DFT results

Ba7Ca8Be(O2)16 (P1) (spin-restricted) was studied in PBE0, where its theoretical lowest direct bandgap equals 5.39 eV and its calculated density equals 4.24 g cm⁻³.
AlSbSi2As8Te6 (R3) was studied in r2SCAN+rVV10, where its theoretical lowest direct bandgap equals 1.33 eV.
In the lab, GaAl3O6 (alloy, R-3c) shows a band gap of 7.88 eV (film, XPS energy-loss onset). Within HSE06 hybrid DFT, GaAl3O6 (P21/m) is found to have a theoretical lowest direct bandgap of 6.04 eV.
SrNb6O16 (Cm) was studied in HSE06 hybrid DFT, where its theoretical lowest direct bandgap equals 4.35 eV.